Calculated properties

Task: estimate the r2SCAN meta-GGA result for 27R-silicon carbide [R3m] (uniaxial [1$\bar{1}$00] strain of -1.5%).
Answer: theoretical minimum direct band gap 3.581 eV
In the lab, unstrained SiC (3C, F-43m) shows a smallest direct gap of 6.0 eV (298 K).

Task: estimate the DFT (PBEsol) result for NaSnAs [P3m1].
Answer: theoretical minimum direct band gap 0.675 eV
In the lab, NaSnAs (P63mc) shows a smallest direct gap of 0.76 eV (powder, diffuse reflectance).

Task: estimate the r2SCAN meta-GGA result for InScB2N4 [I-42m] (on the lattice of InGaB2N4).
Answer: theoretical minimum direct band gap 2.700 eV

Task: estimate the HSE06 hybrid DFT result for Mg$_2$SnO$_4$ (magnesium orthostannate) [Cmc2$_1$].
Answer: theoretical minimum direct band gap 4.433 eV

Q: What does r2SCAN+D3(BJ)-ATM give for KBiSe$_2$ [R3m] (under 4.5 GPa pressure)?
A: The theoretical minimum direct band gap is 1.790 eV.
In experiments on KBiSe2 (alloy, Fm-3m) at ambient pressure, the band gap is 0.84 eV (diffuse reflectance).

Task: estimate the DFT-LDA result for AlB$_2$P$_2$As [I$\bar{4}$m2] ((001) biaxial strain, ε$_∥$ = +2%, ε$_⊥$ = 0).
Answer: theoretical minimum direct band gap 0.648 eV

Task: estimate the HSE06 hybrid DFT result for AlB4N5 [R3m] (+1% biaxial strain in the (0001) plane, other dimensions held).
Answer: theoretical minimum direct band gap 5.644 eV

Q: What does HSE06 hybrid DFT give for ZrTiHf2O8 [Immm]?
A: The theoretical minimum direct band gap is 4.324 eV.

Task: estimate the HSE06 hybrid DFT result for InGaN$_2$ [P3m1] (under 1.5 GPa pressure).
Answer: theoretical minimum direct band gap 1.510 eV
As measured, In0.5Ga0.5N (alloy, wurtzite, P63mc) has a band gap of 1.75 eV (film, 295 K, optical absorption).

Q: What does HSE06 hybrid DFT give for Ag$_2$GaAlS$_4$ [I$\bar{4}$]?
A: The theoretical minimum direct band gap is 2.737 eV and the harmonic mean of the directional hole effective masses is 0.733 mₑ.

Q: What does HSE06 hybrid DFT give for Ba$_4$Cd$_2$Sb$_3$P [Cm] (same cell size and shape as Ba$_4$Zn$_2$Sb$_3$P)?
A: The theoretical minimum direct band gap is 1.028 eV.

Q: What does HSE06 hybrid DFT give for NaH2SI [Pmma]?
A: The theoretical minimum direct band gap is 4.812 eV.

Task: estimate the HSE06 hybrid DFT result for MgCd$_3$Zn$_2$Se$_6$ [P3m1].
Answer: theoretical minimum direct band gap 1.816 eV

Q: What does HSE06 hybrid DFT give for Li$_6$PO$_5$I [F$\bar{4}$3m]?
A: The theoretical minimum direct band gap is 6.950 eV.

Q: What does TASK give for chalcopyrite BeSiAs2 [I-42d]?
A: The theoretical minimum direct band gap is 1.805 eV.

Q: What does HISS give for Pb$_2$SeTe [R3m]?
A: The theoretical minimum direct band gap is 1.785 eV.
Experimentally, PbSe0.5Te0.5 (alloy, Fm-3m) has a band gap of 0.3 eV (300 K, optical gap).